crystal & space group & case & functional & remark & result & experimental value \\
\hline
InTe & - & film, in (001) orientation,, around 9 angstroms thick, outermost indium swapped out for cadmium & DFT-PBE & - & D(E) averaged from about 0.2 eV below to about 0.2 eV above E$_{F}$ 0.396 states/eV per atom & - \\
SnO & Pmn2$_{1}$, #31 & freestanding sheet, number of layers: 4 & revTPSS & - & E$_{vac}$ − E$_{CBM}$ 3.50 eV & SnO (P4/nmm): electron affinity 3.8 eV (printed film about 4 nm thick, UPS) \\
MgSiO3 & P-1 & - & DFT-PBEsol & - & computed largest energy gap near the Fermi level 4.398 eV; computed HOMO-LUMO gap 4.398 eV & MgSiO3 (enstatite, Pbca): band gap 8.8 eV (300 K, normal-incidence specular reflectance) \\
In$_{4}$Te$_{2}$SeS & Cm, #8 & - & HSE06@PBE & - & computed band gap 0.58 eV & - \\
Cu2O & Pn-3m & - & DFT-PBEsol & - & heat of formation -0.35 eV/atom & formation enthalpy -168.6 kJ/mol, or -0.5825 eV/atom (cuprite, 298 K) \\
SiGe & Iba2 & - & DFT-PBE & - & atomic volume 20.1 Å³ per atom & - \\
BaAg2SnSe4 & I222 & (001) surface, 4.3 Å film & DFT-PBE & - & mean nearest-neighbour (NN) spacing 2.648 Å; vertical distance between the film's topmost and bottommost nuclei 2.902 Å; minimum distance between any two atoms 2.528 Å & - \\
CuCoO$_{4}$ & Cmmm, #65 & (100)-oriented surface, 6.0-Å-thick slab & DFT-PBEsol & - & surface energy per unit area 0.93 J/m2 & - \\
InSbSeTe$_{2}$ & R3m, #160 & freestanding sheet, number of layers: 3 & DFT-HSE06 & doubtful & E$_{vac}$ − E$_{VBM}$ 5.47 eV & - \\
ferruccite (NaBF$_{4}$) & Cmcm, #63 & - & DFT-PBEsol & - & unit-cell edge length a 6.840 Å; b-axis lattice constant 6.163 Å; unit-cell parameter c 6.853 Å & a = 6.842, b = 6.272, c = 6.795 Å (293 K, synchrotron powder XRD, on the paper's own axes) \\
LaSb$_{2}$As$_{3}$ & P$\bar{6}$m2, #187 & - & DFT-PBE & - & unit-cell edge length a 4.168 Å; unit-cell parameter c 10.71 Å & - \\
GaLuO3 & Cm & - & MACE-MPA-0 (machine-learned potential) & - & heat of formation -2.79 eV/atom & - \\